Calculated properties

[r2SCAN+rVV10] Ni3Si (space group Pm-3m), Cd substituting for Ni, 1 in 24: density of states within about 0.4 eV of the Fermi level = 0.484 states/eV per atom
[r2SCAN] Ta2Co6B (space group Fm-3m), C substituting for B, 1 in 4: substitution energy = 0.73 eV
[rMS-RPBEl] Zn3BeSe4 (space group R3m), Cl atom occupying a Se lattice site (Cl_Se) (site 4 of 4), sublattice concentration 1/16 (remark: doubtful: it includes the strain energy of another functional's geometry): substitution energy = 1.79 eV
[LDA] Ba3Ga2 (space group P4/mbm), neutral Ga interstitial, 30-atom cell: density of states within about 0.4 eV of the Fermi level = 1.103 states/eV per atom
[PBEsol] Al6OsReU4 (space group P-3m1): density = 11.70 g/cm³, mean distance to the nearest neighbour = 2.763 Å, lattice constant a = 5.216 Å, lattice constant c = 8.982 Å, mean distance from Os to its 6 nearest neighbours = 2.691 Å, mean distance from Re to its 6 nearest neighbours = 2.710 Å
[HSE06] Cd6S2Se3Te (space group P31m), neutral Cd vacancy (V_Cd) (next to 2 S, 1 Se and 1 Te), supercell size: 36 atoms: calculated widest gap near the Fermi level = 1.115 eV, largest spin moment on one atom = 0.524 μB
[PBEsol+DMFT] V2CuF12 (space group P-1), sheet, N = 2 layers: largest lasting moment of a d shell in the paramagnet = 0.967 μB, largest instantaneous moment of a d shell = 0.993 μB
[r2SCAN] Pb3Ba (space group R-3m): volume = 34.2 Å³ per atom
[HSE06] ordered Mg0.5Zn0.5O (space group C222), neutral Mg vacancy (V_Mg) (site 2 of 2), supercell size: 24 atoms: mean outward shift of the defect site's first shell of neighbours = 0.324 Å, largest shift of a host atom = 0.352 Å
[PBEsol] PtGe2 (space group Pnnm): volume = 17.4 Å³ per atom; vs measured: volume 17.39 Å³/atom (diffraction)
[PBEsol] ScSeS (space group P-1), neutral Sc vacancy, 36-atom cell, from the pure elements: formation energy = 7.05 eV
[optB88-vdW] PtLi2H6(1 1 1) surface (space group Fm-3m), d_slab = 15.3 Å: electron affinity = 3.18 eV
[r2SCAN+rVV10] Ni5Al3 (space group Pbam), (100) surface, 7.4 Å film: surface energy = 2.66 J/m²
[HSE03+SOC] BaPt2Al2 (space group P4/nmm), (100) surface, 6.6 Å film (remark: doubtful: it includes the strain energy of another functional's geometry): surface energy = 0.83 J/m²
[HSE06] Cu3Ag2 (space group P4_2/m), Cd atom occupying a Cu lattice site (Cd_Cu) (next to 6 Ag and 6 Cu), sublattice concentration 1/18: density of states within about 0.4 eV of the Fermi level = 0.237 states/eV per atom
[HSE06] ZnBa3N2O(1 1 0) surface (space group P4/mmm), d_slab = 5.7 Å: mean distance to the nearest neighbour = 2.232 Å, distance between the film's outermost nuclei = 2.923 Å, shortest distance between two atoms = 1.842 Å